Simulation summary

O2 Rb1 Sc1 (P6₃/mmc), P = 4.5 GPa | HSE06 | computed band-gap energy: 5.10 eV
hexagonal iron monogermanide, (101̄0) biaxial strain, ε = +1.5% | MACE-MPA-0 (machine-learned potential) | total energy per atom referenced to zero strain: 4.931 meV atom⁻¹ | mean biaxial stress (tension positive): 3.551 GPa
As5 Ga4 In2 P1 (Pmm2) | HSE06 | a-axis lattice constant: 4.087 Å | lattice constant b: 12.26 Å | lattice parameter c: 5.802 Å | density ρ: 5.223 g/cm³ | average nearest-neighbor distance: 2.458 Å | smallest first-neighbour distance of gallium: 2.376 Å
BeZnTe2 (Cm) | r²SCAN | static relative permittivity: 9.4
niobium(II) sulfide (P6̄m2) | GAM | ρ_0λ within the basal plane: 8.680 10⁻¹⁶ Ω m² | out-of-plane (c-axis) ρλ product: 5.747 10⁻¹⁶ Ω m² | relative energy E_rel vs. the NiAs-type polymorph: 14.73 meV atom⁻¹
Br1 H1 I1 La1 (R3m) | HSE06+D3 | density ρ: 5.099 g/cm³ | average nearest-neighbor distance: 2.771 Å | a-axis lattice constant: 4.155 Å | lattice parameter c: 22.66 Å | average nearest-neighbor distance at the 3-coordinate H site: 2.399 Å
ZrMoS2Te2 (P3m1) | rev-vdW-DF2 | formation energy: -0.84 eV atom⁻¹
Al4 Br1 Cl1 I2 Se4 (P1) | HSE06+D3(BJ) (remark: doubtful) | electron effective mass m*: 0.39 m₀
Nb1 Pd1 Ru1 (P6₃/mmc) | MS-PBEl | average DOS within approximately ±0.2 eV of the Fermi level: 0.618 states/eV per atom
Ir1 O4 Ru1 (Cmmm), 1/1 superlattice | PBEsol | bulk modulus K: 293 GPa
Ca1 F8 Hg3 (Pm3̄m) | PBEsol | bulk modulus K: 98 GPa
GeSi2C3 (P3m1), on the lattice of TiSi2C3 | PBEsol | static relative permittivity: 10.9
Hf2 S4 Se2 Sn1 (P3̄m1) | rVV10 | electron effective mass m*: 0.51 m₀
HfPtSi (F-43m) | LDA | hole eff. mass (directional harmonic avg.): 0.451 m₀ | relative energy E_rel (reference: Pnma structure): 120.4 meV atom⁻¹
Be4 S1 Se4 Zn1 (I4̄m2) | PET-MAD-S 1.6 (machine-learned potential) | formation energy: -0.96 eV atom⁻¹
Hf1 Mo3 Nb2 (P4/mmm) | PBEsol | C33: 313.4 GPa | C44: 43.05 GPa | direction-averaged ω_p: 7.116 eV | in-plane Drude plasma frequency: 7.494 eV | c-axis Drude plasma frequency: 6.291 eV | mean ρ_0 × λ over crystal directions: 6.330 10⁻¹⁶ Ω m²
In1 K1 O2 (P6₃/mmc) | WC | electron effective mass m*: 0.31 m₀
CaPb2SnTe4 (P2/m) | PET-OMat-S (machine-learned potential) | formation energy: -0.68 eV atom⁻¹
Ba2 Cd2 In1 (Immm) | PET-MAD-S 1.6 (machine-learned potential) | cell volume per atom: 34.9 Å³ per atom
V3W5 (Im-3m), -1.5% biaxial strain in the (110) plane | HSE06 | cell volume per atom: 14.5 Å³ per atom
Hf1 Ni1 Si4 Ti2 (Pm) | HSE06 | cell volume per atom: 15.2 Å³ per atom
Al1 Ir2 Nb1 Sr1 (I4̄m2) | r²SCAN | electron-phonon resistivity at 300 K: 59.9 μΩ cm
lithium aluminum diselenide (I4̄2d), in the unit cell of LiAlS₂ | r²SCAN | computed band-gap energy: 3.07 eV; vs experimental value: unstrained LiAlSe2 (Pna21): band gap = 3.6 eV (powder, optical band gap)
silicon(IV) sulfide (P2₁/c) | rVV10 | cell volume per atom: 23.1 Å³ per atom; vs experimental value: SiS2 (I-42d): volume = 21.34 Å³/atom (diffraction)